Simulation summary

* fcc Ar in Fm$\bar{3}$m: HSE06+D3 mean electron effective mass 0.60 electron masses [lab value: electron mass = 0.5 m_e (solid, from Wannier series of Xe impurity, impurity exciton spectra)]
* V$_{4}$IrNi$_{3}$ in R$\bar{3}$m, P = 1.5 GPa: GGA-PBEsol net magnetic moment 0.14 μB per atom
* rock-salt BaS, ε$_{biax}$ = +2.4% in the (111) plane: LDA energy relative to the unstrained cell 7.584 meV/atom, mean in-plane stress, positive in tension 1.701 GPa
* BaSrLaNbO6 in Cm: GGA-PBEsol formation energy -3.13 eV per atom
* Fe$_{2}$Mn in C2/m: MEAM (force field) shear modulus (Hill average) 43.37 GPa, Young's modulus (Hill average) 118.5 GPa, Poisson's ratio (Hill average) 0.366, longitudinal speed of sound in a polycrystal 5.170 km/s, transverse speed of sound in a polycrystal 2.376 km/s, elastic Debye temperature 348.1 K
* ZnSe in R3m, +1% biaxial strain in the (0001) plane: r²SCAN volume 23.1 Å³ per atom [lab value: unstrained ZnSe (F-43m): volume = 22.76 Å³/atom (diffraction)]
* MgGe$_{3}$S$_{2}$Se$_{2}$ in R$\bar{3}$m: HSE06 (remark: doubtful) mean electron effective mass 0.27 electron masses
* Pb$_{2}$CaNP in P4/mmm: r²SCAN computed band gap 0.00 eV
* Mn$_{3}$Fe$_{2}$Pd in P3m1: GGA-PBEsol (remark: not the ground state; doubtful) lowest optical phonon at the zone centre (negative if imaginary) 77.07 cm⁻¹
* NpF$_{3}$ in P6$_{3}$/m: HISS largest spin moment on one atom 3.537 μB
* FeCu7 in I4/mmm: r²SCAN density of states within about 0.2 eV of the Fermi level 0.359 states/eV per atom, spin polarisation near the Fermi level -30.82 %, largest spin moment on one atom 3.226 μB
* Mg$_{7}$MnO$_{8}$ in P4/mmm: HSE06+BSE binding energy of the lowest direct exciton 0.853 eV, reflectance at 589 nm 7.756 %, refractive index at 589 nm 1.772
* MnP2Se2 in P-3m1: LDA (remark: doubtful: it includes the strain energy of another functional's geometry) formation energy 0.14 eV per atom
* TaCu$_{2}$ in Immm: BEEF-vdW volume 14.3 Å³ per atom
* Sc2Sn2O7 in Fd-3m: GGA-PBEsol hole mass (harmonic mean over directions) 1.010 m_e
* Sn$_{2}$AsP in Amm2: PET-MAD-S 1.6 (machine-learned potential) shear modulus (Hill average) 34.34 GPa, Young's modulus (Hill average) 86.90 GPa, Poisson's ratio (Hill average) 0.265, longitudinal speed of sound in a polycrystal 4.223 km/s, transverse speed of sound in a polycrystal 2.387 km/s, elastic Debye temperature 275.4 K
* PbFe$_{4}$As$_{10}$O$_{22}$ in P$\bar{1}$, ε$_{biax}$ = +0.5% in the (001) plane: LDA (remark: not the ground state) net magnetic moment 0.54 μB per atom
* Rh$_{6}$CuNiAl$_{4}$ in I4/mmm, under biaxial strain of +2.4% in the (001) plane, other dimensions fixed: GGA-PBEsol (remark: doubtful) energy relative to the unstrained cell 20.56 meV/atom
* Au2ZnSiS4 in I-4: PET-MAD-S 1.6 (machine-learned potential) volume 20.3 Å³ per atom
* C$_{2}$ZnN$_{2}$Se$_{2}$ in P2$_{1}$/c: r2SCAN+D3(BJ) computed band gap 2.87 eV
* Nb$_{2}$TiMo in P4/mmm, uniaxial strain ∥ [001]: +1%, transverse dimensions constant: GGA-PBEsol density of states within about 0.2 eV of the Fermi level 1.348 states/eV per atom, mean Fermi velocity 3.949 10⁵ m/s, energy relative to the unstrained cell 0.660 meV/atom, uniaxial stress, positive in tension 2.323 GPa
* Ti2Ir2Zn in P4/mbm: GGA-PBEsol density of states within about 0.2 eV of the Fermi level 0.768 states/eV per atom
* HfCuGa in P-62m: r²SCAN density of states within about 0.2 eV of the Fermi level 0.256 states/eV per atom, shear modulus (Hill average) 85.21 GPa, Young's modulus (Hill average) 213.8 GPa, elastic constant C11 251.4 GPa, elastic constant C12 81.86 GPa, elastic constant C13 106.5 GPa
* RuCo$_{6}$Ag$_{3}$ in P3m1, +1.2% strain applied along the [1$\bar{1}$00] axis: MACE-MPA-0 (machine-learned potential) volume 13.6 Å³ per atom
* C$_{7}$H$_{8}$N$_{4}$Te in P2$_{1}$: HSE06+D3 (remark: doubtful: the k-points may have missed a band edge, or a crossing of bands) mean electron effective mass 5.08 electron masses
* Hf$_{15}$Co in Cmmm: SevenNet-0 (machine-learned potential) bulk modulus 98 GPa
* V$_{2}$Co in I4/mcm: SevenNet-0 (machine-learned potential) formation energy -0.10 eV per atom
* fluorite-type SnO$_{2}$: PET-OMat-S (machine-learned potential) bulk modulus 175 GPa [lab value: SnO2 (cassiterite, P42/mnm): bulk modulus = 200 GPa (isothermal)]
* Ti3Ir3Ge2Si in P-62m: PET-OMat-S (machine-learned potential) formation energy -0.81 eV per atom
* Cs$_{2}$LaYO$_{4}$ in P2/m: revTPSS computed smallest direct gap 2.370 eV
* ScTlSe$_{2}$O$_{8}$ in P$\bar{3}$m1: MS2 mean electron effective mass 0.62 electron masses
* CoNi in R$\bar{3}$m, P = 9 GPa: SCAN net magnetic moment 1.23 μB per atom [lab value: Co0.5Ni0.5 (alloy, fcc, Fm-3m) at ambient pressure: saturation moment per atom = 1.173 μB (298 K)]